HSE predicts that CrTiWN3 (No. 156) has an atomic volume of 9.2 A^3/atom.

DD-RSH-CAM gives Cd5HgS5Se (No. 156) a calculated smallest direct gap of 1.583 eV.

PET-OMAD-S (machine-learned potential) predicts that Sn3SiO8 (No. 65) has a G_Hill of 102.1 GPa, a VRH Young's modulus of 263.0 GPa, a Poisson's ratio from the Hill-averaged bulk and shear moduli of 0.288, a polycrystalline longitudinal elastic wave velocity v_l of 7.292 km/s, a polycrystalline transverse sound velocity of 3.979 km/s and a θ_D from the mean sound velocity of 594.2 K.

r²SCAN gives ScNi2P2 (No. 164) (remark: doubtful: the average over energy may be far from the value at the Fermi level itself, and can even change the other way) a density of states within about 0.2 eV of the Fermi energy of 0.782 states/eV per atom.

PET-OMAD-S (machine-learned potential) predicts that V4InC2As (No. 187) has an elastic stiffness coefficient c44 of 124.2 GPa, a Poisson's ratio from the Hill-averaged bulk and shear moduli of 0.251, a polycrystalline longitudinal elastic wave velocity v_l of 6.554 km/s, a polycrystalline transverse sound velocity of 3.781 km/s and a θ_D from the mean sound velocity of 541.8 K.

SCAN+rVV10 predicts that Zn2In2O5 (No. 160) has an electron effective mass m* of 0.18 m0.

rSCAN predicts that TiP-type ZrAs (No. 194) has an atomic volume of 20.4 A^3/atom. When it is measured, the volume is 20.16 Å³/atom (diffraction).

SevenNet-0+D3(BJ) (machine-learned potential) predicts that La2ScInO6 (No. 148) (lattice fixed to that of La2AlInO6) (remark: without LO-TO splitting) has a highest Γ-point phonon frequency of 752 cm^-1.

PET-OMAD-S (machine-learned potential) predicts that Ti2Rh2BiAs (P-4m2) has an elastic stiffness coefficient c44 of 54.12 GPa, a Poisson's ratio from the Hill-averaged bulk and shear moduli of 0.337, a polycrystalline longitudinal elastic wave velocity v_l of 4.981 km/s, a polycrystalline transverse sound velocity of 2.470 km/s and a θ_D from the mean sound velocity of 314.3 K.

GGA-PBEsol gives Ti3Mo2Ni (No. 123) (lattice fixed to that of Ti3Mo2Al) a density of states within about 0.2 eV of the Fermi energy of 1.101 states/eV per atom, an unscreened plasma energy averaged over polarisation directions of 4.862 eV, a Drude plasma frequency for light polarized in the basal plane of 5.214 eV, a c-axis unscreened plasma energy of 4.068 eV, a direction-averaged ρλ of 7.893 10⁻¹⁶ Ω m² and a product of resistivity and electron mean free path in the ab plane of 6.677 10⁻¹⁶ Ω m².

r²SCAN predicts that zinc blende CuO (uniaxial strain ε = -2.4% along [110]) has a ρ_calc of 5.963 g cm⁻³, a mean NN distance of 1.931 angstrom, a shortest bond length from Cu to its first coordination sphere of 1.931 angstrom, a maximum first-shell bond length around copper of 1.932 angstrom and a mean transverse strain ε_trans of 1.050 %. Experiment gives unstrained CuO (tenorite, C2/c) a density of 6.515 g/cm³ (X-ray density from cell volume, diffraction).

B1WC gives Lu2WO6 (I-42m) a calculated smallest direct gap of 5.720 eV.

r2SCAN-L predicts that Sn2CuIn (No. 123) (lattice fixed to that of Ag2CuIn) (remark: doubtful) has a Fermi-surface average of v_F of 11.32 10⁵ m/s.

r²SCAN predicts that Sr3Ca3GeO8 (No. 12) (+3% biaxial strain in (001), no Poisson relaxation) has a calculated electronic band gap of 2.29 eV.

r2SCAN+D3(BJ) predicts that YLu2F3Br6 (No. 12) (uniaxial strain ε = -1% along [001]) has a min. optical phonon freq. at Γ (imag. as negative) of 41.94 cm^-1.

LDA+U gives LaYV2O8 (No. 119) an atomic volume of 13.8 A^3/atom.

r²SCAN predicts that Ta2NbWO6 (No. 146) (remark: doubtful: the cell and its end members may not have kept one structure) has an energy relative to the composition-weighted average of Nb3WO6 and Ta3WO6 in their R3 forms of -6.533 meV atom⁻¹.

r²SCAN gives PdZn5 (P-62m) an atomic volume of 13.9 A^3/atom.

GGA-PBEsol predicts that Zr4Co4ZnAg (C2/m) has an atomic volume of 15.6 A^3/atom.

GGA-PBEsol gives Ba2Ca2BiTe2Br (No. 139) a formation enthalpy of -1.53 eV atom⁻¹.

r2SCAN+D3(BJ) predicts that HfZrPt2S8 (No. 12) has an atomic volume of 20.6 A^3/atom.

HSE gives Ba2ZnWSe6 (Fm-3m) a calculated electronic band gap of 0.00 eV.

r²SCAN gives AgAlSe2 (No. 166) (lattice fixed to that of AgAlS2) (remark: doubtful: two programs disagree under PBEsol) a double refraction (n_e − n_o) of 0.213.

PET-OMAD-S (machine-learned potential) gives IrRhPt10 (No. 139) (+3% biaxial strain in (001), no Poisson relaxation) a min. optical phonon freq. at Γ (imag. as negative) of 45.55 cm^-1.

HSE predicts that Y2NiAg (Amm2) (+2.25% shear strain between [001] and [100]) has a calculated electronic band gap of 0.00 eV.

PET-OMAD-S (machine-learned potential) gives V2CuCS2 (No. 156) an elastic stiffness coefficient c44 of 52.19 GPa, a Poisson's ratio from the Hill-averaged bulk and shear moduli of 0.319, a polycrystalline longitudinal elastic wave velocity v_l of 6.848 km/s, a polycrystalline transverse sound velocity of 3.529 km/s and a θ_D from the mean sound velocity of 508.5 K.

GGA-PBEsol gives CdHg5Se2Te4 (No. 8) (external pressure of 1 GPa) a min. optical phonon freq. at Γ (imag. as negative) of 17.72 cm^-1.

GGA-PBEsol gives Cu2ZnBr4 (I-42m) an electron effective mass m* of 0.22 m0.

HLE17 gives V2SSeTe2 (No. 160) (lattice fixed to that of Zr2SSeTe2) a net magnetic moment μ of 0.35 μ_B/atom.

PET-OMAD-S (machine-learned potential) gives Cs2GeCl2I2 (No. 139) an elastic stiffness coefficient c44 of 1.50 GPa and a Poisson's ratio from the Hill-averaged bulk and shear moduli of 0.331.

GGA-PBEsol predicts that Al5As3Sb2 (No. 44) (+1% (001) biaxial strain) has an atomic volume of 25.6 A^3/atom.

HSE predicts that In7P2As2Sb3 (No. 160) (uniaxial strain ε = +2.4% along [0001]) has an atomic volume of 30.8 A^3/atom.